{"formula": "post-perovskite magnesium metagermanate", "xc": "DD-r2SCANH", "calculated max. energy gap near EF [eV]": 5.989, "calculated HOMO-LUMO gap [eV]": 5.989, "lab value": "MgGeO3 (Pbca): optical gap 5.68 eV (polycrystal, 295 K, diffuse reflectance)"}
{"formula": "AuOCl (gold oxychloride)", "sg": "R-3, rhombohedral", "case": "phosphorus substitutional on oxygen (P_O), 1 out of 12", "xc": "DFT-HSE06", "calculated max. energy gap near EF [eV]": 1.378, "calculated HOMO-LUMO gap [eV]": 1.378, "total magnetic moment per cell [Bohr magnetons]": 1, "largest local spin magnetic moment μ_spin [Bohr magnetons]": 0.333}
{"formula": "ordered Cd0.5Hg0.5S0.25Se0.75", "sg": "R3m, rhombohedral", "case": "neutral selenium vacancy (V_Se) (next to 1 Cd and 3 Hg), 32 atoms/cell", "xc": "revTPSS", "calculated max. energy gap near EF [eV]": 0.240, "calculated HOMO-LUMO gap [eV]": 0.240}
{"formula": "Ba3W2O9", "sg": "R-3m, rhombohedral", "case": "scandium substitutional on barium (Sc_Ba) (site 2 of 2), 1 out of 6", "xc": "r2SCAN+rVV10", "calculated max. energy gap near EF [eV]": 2.517, "calculated HOMO-LUMO gap [eV]": 0.000}
{"formula": "Mn2GeI6", "sg": "P-31m", "case": "neutral Cu interstitial, 27-atom cell", "xc": "DFT-HSE06", "remark": "not the ground state", "calculated max. energy gap near EF [eV]": 1.503, "calculated HOMO-LUMO gap [eV]": 0.813, "total magnetic moment per cell [Bohr magnetons]": 29, "largest local spin magnetic moment μ_spin [Bohr magnetons]": 4.678}
{"formula": "LuAlB2O6", "sg": "R-3, rhombohedral", "case": "zinc substitutional on aluminum (Zn_Al), 1 out of 4", "xc": "DD-PBE0", "calculated max. energy gap near EF [eV]": 7.384, "calculated HOMO-LUMO gap [eV]": 0.000, "total magnetic moment per cell [Bohr magnetons]": 1, "largest local spin magnetic moment μ_spin [Bohr magnetons]": 0.098}
{"formula": "CdSb6S8I4", "sg": "P-1, triclinic", "case": "neutral cadmium on the iodine site (Cd_I) (3-fold site), 38 atoms/cell", "xc": "MS1", "calculated max. energy gap near EF [eV]": 0.864, "calculated HOMO-LUMO gap [eV]": 0.000}
{"formula": "Sr3CaO4", "sg": "Pm-3m", "xc": "r2SCAN+D3(BJ)-ATM", "calculated max. energy gap near EF [eV]": 3.818, "calculated HOMO-LUMO gap [eV]": 3.818}
{"formula": "BaY2O4", "sg": "Fd-3m", "case": "neutral O vacancy, 28-atom cell", "xc": "HISS", "calculated max. energy gap near EF [eV]": 3.833, "calculated HOMO-LUMO gap [eV]": 1.796}
{"formula": "Na2CdTiO4", "sg": "I-4", "case": "P substituting for O, 1 in 16", "xc": "DFT-HSE06", "remark": "doubtful", "calculated max. energy gap near EF [eV]": 1.632}
{"formula": "ZrNb3O6", "sg": "R-3, rhombohedral", "case": "molybdenum substitutional on niobium (Mo_Nb), 1 out of 12", "xc": "HISS", "calculated max. energy gap near EF [eV]": 2.167, "calculated HOMO-LUMO gap [eV]": 2.167, "total magnetic moment per cell [Bohr magnetons]": 1, "largest local spin magnetic moment μ_spin [Bohr magnetons]": 0.816}
{"formula": "Ta2VO6", "sg": "P42/mnm", "xc": "DFT-HSE06", "remark": "not the ground state", "calculated max. energy gap near EF [eV]": 1.487, "calculated HOMO-LUMO gap [eV]": 1.487, "largest local spin magnetic moment μ_spin [Bohr magnetons]": 2.343}
{"formula": "Rb2Pt3S4", "sg": "Fmmm, orthorhombic", "xc": "DD-RSH-CAM", "calculated max. energy gap near EF [eV]": 3.227, "calculated HOMO-LUMO gap [eV]": 3.227}
{"formula": "K2TlAsCl6", "sg": "R3, rhombohedral", "case": "neutral thallium on the potassium site (Tl_K) (site 1 of 2), 30 atoms/cell", "xc": "GW (G₀W₀@PBEsol)", "calculated max. energy gap near EF [eV]": 3.469, "calculated HOMO-LUMO gap [eV]": 3.469}
{"formula": "InGa2Al3P6", "sg": "P3m1", "case": "neutral In vacancy, 48-atom cell", "xc": "DD-r2SCANH", "remark": "doubtful: the moment doesn't fit the electron count, so bands are partly filled on this k-mesh", "calculated max. energy gap near EF [eV]": 1.186, "calculated HOMO-LUMO gap [eV]": 0.000, "total magnetic moment per cell [Bohr magnetons]": 1.5, "largest local spin magnetic moment μ_spin [Bohr magnetons]": 0.348}
{"formula": "Zn3V2O8", "sg": "Cmce", "xc": "r2SCAN50", "calculated max. energy gap near EF [eV]": 8.261, "calculated HOMO-LUMO gap [eV]": 8.261, "lab value": "band gap 2.96 eV (powder, UV-vis absorption edge with integrating sphere)"}